First-principles data

| crystal | symmetry | case | theory | remark | formation energy from the elements [eV/atom] | experimental value |
|---|---|---|---|---|---|---|
| Ca2SbNbO6 | P4/mmm | - | MACE-MPA-0 (machine-learned potential) | - | -2.4 | - |
| HfN | F-43m | - | PET-MAD-S 1.6 (machine-learned potential) | - | -1.7 | HfN (Fm-3m): formation enthalpy = -373.6 kJ/mol (298 K, Kubaschewski thermochemical tables) |
| HfZn2Ge | P4/mmm | - | SevenNet-0 (machine-learned potential) | - | -0.3 | - |
| Bi2FeAlO6 | Fm-3m | - | PBE | - | -1.5 | - |
| Li2PdAl | F-43m | - | r2SCAN | - | -0.5 | - |
| cobalt blue (CoAl2O4) | - | - | PBE+U | - | -2.9 | formation enthalpy = -1946.8 kJ/mol, or -2.8825 eV/atom (cubic, 298 K) |
| WPt2S6 | - | two-dimensional structure | PBEsol | - | -0.1 | - |
| TiV2MoN4 | P3m1 | P3m1 site ordering, fraction of unlike pairs = 4% | TPSS | doubtful: it includes the strain energy of another functional's geometry | -1.1 | - |
| SrSnTi2O6 | P4/mmm | - | PBE | - | -2.7 | - |
| Mn2NF2Cl | Pmmm | - | PBEsol | not the ground state | -1.2 | - |
| MgSiP2 | Pna21 | - | PBEsol | - | -0.4 | - |
| NbV3Si4 | Pmmm | - | r2SCAN | - | -0.3 | - |
| half-Heusler MgNiBi | - | - | optB86b-vdW | - | -0.2 | - |
| TiMoN2 | C2/m | - | PBEsol | - | -1.2 | - |
| CuS2 | Pnnm | - | PBE+D3(BJ) | - | -0.2 | - |
| rock salt SiC | - | - | r2SCAN | doubtful: it includes the strain energy of another functional's geometry | 0.5 | SiC (phase not stated): formation enthalpy = -65.3 kJ/mol (298 K, marked uncertain) |